Simulation summary

* B1 PbSe: SCAN (remark: too near zero to be told from an imaginary frequency) TO phonon wavenumber at the Brillouin zone centre 14.9 cm^-1; vs measured: zone-centre TO phonon = 44 cm⁻¹ (300 K)
* Fe3P in I-4: r2SCAN+D4 ΔEf -0.29 eV/atom; vs measured: formation enthalpy = -40 kcal/mol (298 K)
* alpha-Al2SrO4: r2SCANh average volume per atom 13.6 Å^3/atom; vs measured: volume = 13.71 Å³/atom (diffraction)
* cubic Lu2O3: PBE+D3 ΔEf -3.60 eV/atom; vs measured: formation enthalpy = -449 kcal/mol
* CaTi2O4-type Cr2MgO4: optB88-vdW elastic stiffness constant C33 366 GPa, elastic stiffness constant C44 121 GPa, elastic stiffness constant C66 117 GPa
* TiAg2Cs2S4 in P4_2/mcm, on the r2SCAN+rVV10 structure: DFT-HSE06 calculated band gap 2.39 eV; vs measured: optical gap = 2.44 eV (at an unstated temperature, from optical measurements)
* AlB2-type ScB2: PBE0 isotropic modulus of rigidity 212 GPa, E (polycrystalline average) 471 GPa, Poisson coefficient ν in the isotropic approximation 0.112, elastic stiffness constant C11 531 GPa, elastic stiffness constant C12 54.0 GPa, elastic stiffness constant C13 62.0 GPa; vs measured: Young's modulus = 480 GPa (experiment quoted from Levchenko et al.)
* TiOBr in Pmmn: BLYP (remark: it relaxed far from the starting structure) ΔEf -2.23 eV/atom